Ti₂Al₅Ge in No. 65 was studied in r2SCAN, where its volume equals 15.6 Å³ per atom.
Within PBE0, BaLa2UO7 in Cmcm is found to have a volume of 16.9 Å³ per atom.
When Ba3Ge4 (P42/mnm) is measured, the volume is 31.93 Å³/atom (diffraction). Within r2SCAN, beta-Ba₃Ge₄ is found to have a volume of 32.3 Å³ per atom.
Within r2SCAN, CaZr₃N₄ in No. 221 is found to have a volume of 12.4 Å³ per atom.
Within r2SCAN, Nb₄Al₄Si₂C₉ in No. 164 is found to have a volume of 11.1 Å³ per atom.
Within r2SCAN, CaMg₇O₈ in No. 225 is found to have a volume of 9.9 Å³ per atom.
Ac₄Ni₃Ir in No. 25 was studied in r2SCAN, where its volume equals 25.6 Å³ per atom.
HfZr₂Se₂ in No. 139 was studied in r2SCAN+rVV10, where its volume equals 21.5 Å³ per atom.
CsHf₆Te₂Se₂ in No. 115 was studied in r2SCAN+rVV10, where its volume equals 27.8 Å³ per atom.
Within r2SCAN, Ni₂RuWRe₂O₁₁F in No. 2 is found to have a volume of 10.5 Å³ per atom.
Cr₂ZrTe₄ in No. 11 was studied in r2SCAN+rVV10, where its volume equals 25.6 Å³ per atom.
Within HSE06+D3, Ge2P2Se6 in Pc is found to have a volume of 24.3 Å³ per atom.